Calculated properties

compound & space group & system & method & computed direct band gap [eV] & experiment \\
\hline
ZrGeO$_4$ & C2/m, No. 12 & - & DD-r2SCANH & 7.178 & - \\
BP & P$\bar{6}$m2, No. 187 & -3% [1$\bar{1}$00] uniaxial strain & HISS & 1.400 & BP (F-43m): smallest direct gap 4.25 eV (film, photo- and electroreflectance) \\